* CdGeO3 perovskite [Pnma], (001) surface, 10.5 Å film: hybrid DFT (HSE06) surface energy 0.89 J/m2
* ordered MoS0.5Se1.5 [Pmc2_1, #26], 2D sheet, 2-layer-thick film: DFT (LDA) (remark: doubtful) EA 4.65 eV
* Sr3Bi2 [R-3], Te substituting for Bi, 16.7% Te: SCAN+rVV10 total magnetization of the cell 0.978 μ_B, largest atomic spin magnetic moment 0.024 μ_B
* Hf3V2Se9Te [P3m1]: r2SCAN+D3(BJ) unit cell dimension a 3.666 angstrom, length of lattice vector c 30.81 angstrom
* Ba5Ga [P4/mmm], Eu substituting for Ba (site 2 of 3), 1 in 20: DFT (r2SCAN) largest atomic spin magnetic moment 7.019 μ_B
* CsCl-type NpAs [Pm-3m]: DFT-PBEsol net magnetic moment μ 1.96 Bohr magnetons per atom
* MgHN [Ama2, #40], (110) face, film 7.0 angstroms in thickness: HISS calculated energy gap 3.85 eV
* HfRh2Co [P4/mmm, #123]: DFT-PBEsol (remark: doubtful: it relaxed to a cell whose proportions differ from the given one's by over 8%) DOS within ~0.4 eV of EF 1.178 states/eV per atom, spin polarisation near the Fermi level -11.83 %, largest atomic spin magnetic moment 0.399 μ_B
* Ba2La2CuAgO8 [Amm2, #38]: DFT-PBEsol (remark: doubtful: it relaxed to a cell whose proportions differ from the given one's by over 8%) ΔHf -2.20 eV per atom
* PtFeO2 [R-3m]: MACE-MPA-0 (machine-learned potential) cell volume per atom 12.2 Å3/atom
* Zr2TiV6Mn3 [Immm, #71]: MACE-MPA-0 (machine-learned potential) cell volume per atom 14.3 Å3/atom
* RuCo2Ni2Al5 [Cm, #8], (11-20) face, film 8.1 angstroms in thickness: hybrid DFT (HSE06) net magnetic moment μ 0.28 Bohr magnetons per atom
* Ti2TaRh3 [P4/mmm], neutral Ti-on-Rh antisite (next to 4 Rh and 8 Ti), 24-atom cell, from the pure elements: vdW-DF3-opt2 (remark: doubtful: it includes the strain energy of another functional's geometry) energy of formation 1.30 eV
* ordered MgZr0.75Ti0.25O3 [P-1, #2]: hybrid DFT (HSE06) cell volume per atom 11.0 Å3/atom
* Ta3W3B4 [Cm, #8], N at the B position (site 1 of 3), 1/12 substitution: DFT (r2SCAN) unit cell dimension a 8.621 angstrom, b-axis length 8.576 angstrom, length of lattice vector c 3.243 angstrom, average distance from the impurity site to its closest neighbour 2.074 angstrom, relative change in mean atomic volume 0.104 %
* K2NiF4-type Ca2SiO4 [I4/mmm], W substituting for Si, 1 in 5: DFT-PBEsol (remark: doubtful: two programs disagree under PBEsol) largest atomic spin magnetic moment 0.895 μ_B
* ScCu4P2 [P42/mnm]: GAM DOS within ~0.4 eV of EF 0.270 states/eV per atom
* ordered Cd0.4Zn0.6S0.2Se0.8 [R3m, #160], Mg at the Cd position (next to 3 S and 1 Se), 1/8 substitution: hybrid DFT (HSE06) calculated widest DOS gap near the Fermi level EF 1.874 eV, calculated HOMO-LUMO energy gap ΔEHL 1.874 eV
* Ti3MoN2 [C2/m, #12], (110) face, film 11.3 angstroms in thickness: rev-vdW-DF2 vacuum work function 3.19 eV
* Al3NP2 [P6_3mc, #186], neutral Al vacancy defect (next to 1 N), supercell of 48 atoms: hybrid DFT (HSE06) (remark: doubtful) total magnetization of the cell 0.500 μ_B, largest atomic spin magnetic moment 0.072 μ_B
* In3Al2N3As2 [Cm], neutral In vacancy (site 2 of 3), 30-atom cell: DFT-PBEsol DOS within ~0.4 eV of EF 0.274 states/eV per atom
* 2H-SnS2, Zr at the Sn position, 1/9 substitution: r2SCAN+rVV10 calculated widest DOS gap near the Fermi level EF 1.368 eV, calculated HOMO-LUMO energy gap ΔEHL 1.368 eV [lab value: SnS2 (P-3m1): band gap = 2.2 eV (n-type)]
* Ce4Rh12Si [Im-3m, #229], neutral Rh vacancy defect (12-fold site), 34-atom cell, chemical potentials of the pure elements: N12 (remark: doubtful: it includes the strain energy of another functional's geometry) energy of formation 1.66 eV
* Ca3WO6 [R-3, #148]: DD-r2SCANH calculated widest DOS gap near the Fermi level EF 6.156 eV, calculated HOMO-LUMO energy gap ΔEHL 6.156 eV [lab value: Ca3WO6 (P21/c): band gap = 3.6 eV (powder, diffuse reflectance)]